crystal; space group; system; method; calculated bandgap energy [eV]; observed
TaBa2RbO5; Immm, No. 71; biaxial ε∥ = +1.6%, (010) plane; r²SCANh; 4.38; -
GaCaP; P4/nmm, No. 129; -; PBEsol+D3(BJ); 0.00; -
D03 AlFe3; -; biaxial ε∥ = +3.6%, (111) plane; PBEsol+DMFT; 0.00; unstrained AlFe3 (Fm-3m): band gap 0 eV (metallic, no gap)
cubic K2CsSb; -; biaxial ε∥ = -1%, (001) plane; DFT-LDA; 0.81; K2CsSb (cubic, AlCu2Mn type, Fm-3m): band gap 1.0 eV (p-type)
ZnCdS2; P-4m2, No. 115; +1.6% strain along [001], no Poisson relaxation; DSH; 2.88; -
RbGeSbBr6; P312, No. 149; -; DFT-LDA; 2.49; -
AlAsO4; P3121, No. 152; (0001)-plane biaxial strain: +1.5%, cell clamped out of plane; hybrid DFT (HSE06); 6.24; -
delafossite CoPdO2; -; biaxial ε∥ = +2.4%, (0001) plane; r²SCAN+SOC; 0.00; unstrained CoPdO2 (delafossite, R-3m): band gap 0 eV (metallic, no gap)
Nb4Ti3Mo2; P-3m1; on the lattice of Nb4W3Mo2; hybrid DFT (HSE06); 0.00; -
Sc3AlO6; P-3m1; -; WC; 2.94; -
Zn2CdMgS4; P-42m, No. 111; -; DFT (PBEsol); 1.98; -
In2GaTeSe2; P3m1; -0.8% uniaxial strain along [11-20]; HSE06+D3(BJ); 0.81; -